With r2SCAN + spin-orbit coupling, we obtain for NaAgV2O4F4 (P2/c) a r2SCAN gap with SOC of 1.94 eV. With r2SCAN + spin-orbit coupling, we obtain for C₁₈H₃₀CdN₄O₆S₂ (P1̄) a r2SCAN gap with SOC of 2.92 eV. With r2SCAN + spin-orbit coupling, we obtain for MgScO(BO₃) (Pmc2₁) a r2SCAN gap with SOC of 3.95 eV. With r2SCAN + spin-orbit coupling, we obtain for PbReO₄I (Pmn2₁) a r2SCAN gap with SOC of 1.98 eV. Calculations on C₁₄H₁₉BO₄ (P2₁) with r2SCAN + spin-orbit coupling yield a r2SCAN gap with SOC of 4.09 eV. Calculations on PaNH₂ (Pmmn) with r2SCAN + spin-orbit coupling yield a r2SCAN gap with SOC of 0.41 eV. With r2SCAN + spin-orbit coupling, we obtain for FrLaS2 (R-3m) a r2SCAN gap with SOC of 2.75 eV. With r2SCAN + spin-orbit coupling, we obtain for TlBr₅ (Cm) a r2SCAN gap with SOC of 1.68 eV. With r2SCAN + spin-orbit coupling, we obtain for HfZrS₆ (Pm) a r2SCAN gap with SOC of 1.42 eV. Calculations on Ba₂MgP₂ (Cmc2₁) with r2SCAN + spin-orbit coupling yield a r2SCAN gap with SOC of 1.23 eV. With r2SCAN + spin-orbit coupling, we obtain for lutetium trichloride (LuCl₃) (C2/m) a r2SCAN gap with SOC of 5.19 eV. With r2SCAN + spin-orbit coupling, we obtain for SrGe₃Se₄ (Pm) a r2SCAN gap with SOC of 0.66 eV. With r2SCAN + spin-orbit coupling, we obtain for C₁₀H₁₆N₂S₄ (P1̄) a r2SCAN gap with SOC of 3.17 eV. With r2SCAN + spin-orbit coupling, we obtain for Ta₃SBr₆Cl (P3m1) a r2SCAN gap with SOC of 1.02 eV. Calculations on Li₂Ba₂Pb₇(P₄O₁₃)₂(P₂O₇)₂ (P1̄) with r2SCAN + spin-orbit coupling yield a r2SCAN gap with SOC of 4.13 eV. Calculations on LiScCoSb (F4̄3m) with r2SCAN + spin-orbit coupling yield a r2SCAN gap with SOC of 1.11 eV. With r2SCAN + spin-orbit coupling, we obtain for Zr₂Pt₂GaBi (I4̄2d) a r2SCAN gap with SOC of 0.94 eV. With r2SCAN + spin-orbit coupling, we obtain for C₁₀H₄Fe₂O₇S (P1̄) a r2SCAN gap with SOC of 2.67 eV. With r2SCAN + spin-orbit coupling, we obtain for Rb₄U₃O₈(AsO₄)₂ (P2₁/m) a r2SCAN gap with SOC of 1.89 eV. Calculations on Ca₁₀(AsO₄)₆S (P3̄) with r2SCAN + spin-orbit coupling yield a r2SCAN gap with SOC of 3.60 eV. With r2SCAN + spin-orbit coupling, we obtain for C₁₈H₁₄Cl₂N₂Zn (P1̄) a r2SCAN gap with SOC of 3.00 eV. Calculations on C₂H₁₀MgN₈O₄ (P2₁/c) with r2SCAN + spin-orbit coupling yield a r2SCAN gap with SOC of 5.63 eV. Calculations on C16H11N3O2 (P-1) with r2SCAN + spin-orbit coupling yield a r2SCAN gap with SOC of 1.10 eV. With r2SCAN + spin-orbit coupling, we obtain for alpha-bismuth(I) iodide a r2SCAN gap with SOC of 0.00 eV. As measured, BiI (C2/m) has a band gap of 0.17 eV (roughly, a direct gap, at 80 K, by angle-resolved photoemission, on a single crystal).